- Zr5RhSb3 in P63/mcm: r2SCAN avg. Im ε_inter for λ from 800 to 2500 nm 34
- Ag6PaCl12 in R-3: r2SCAN+rVV10 principal EFG component Vzz at the Ag site -3.52 ×10²¹ V/m², quadrupole asymmetry parameter for silver 0.52
- tetragonal Hf4NbC4 in I4/m, No. 87: r2SCAN elastic tensor component C16 2.4 GPa
- hexagonal Zr7Rh3 in P63mc, No. 186: r2SCAN zirconium 4d occupation number per atom 3.0, occupied Zr 4d band center relative to the Fermi level -1.84 eV, rhodium 4d occupation number per atom 8.3, occupied Rh 4d band center relative to the Fermi level -3.32 eV
- monoclinic Y4RuIr in C2/c, No. 15: r2SCAN bulk elastic modulus 67 GPa
- Fe4CoSi in P4/mmm: r2SCAN principal EFG component Vzz at the Co site -0.39 ×10²¹ V/m², quadrupole asymmetry parameter for cobalt 0.00, magnitude of the Co quadrupole coupling constant 3.95 MHz, highest-frequency Co NQR line 0.846 MHz, principal EFG component Vzz at the Si site -0.90 ×10²¹ V/m², quadrupole asymmetry parameter for silicon 0.00
- tetragonal CaZrPt2 in P4/mmm, No. 123: r2SCAN modulus of elasticity in shear 40.2 GPa, Young's modulus (Y) 107 GPa, Poisson's ratio (μ) 0.33, mass density 10.6 g/cm³, B 101 GPa, Ranganathan–Ostoja-Starzewski anisotropy index 0.19
- tetragonal SrMg2ZnSn in I4mm, No. 107: r2SCAN ε2^inter(3 eV) 11, ε2^inter(5 eV) 4.5
- K3Zr(SO4)F5·H2O in P21/c: r2SCAN cell volume per atom 14.3 Å^3/atom; vs expt.: volume = 14.51 Å³/atom (diffraction)
- AgNb2O6 in P21/c: HSE06 computed lowest direct bandgap 1.94 eV
- BaLuCuFeO5 in P4mm: r2SCAN+U computed band-gap energy 1.19 eV
- hexagonal BaSrGa2Ge2 in P63/mmc, No. 194: r2SCAN bulk elastic modulus 48 GPa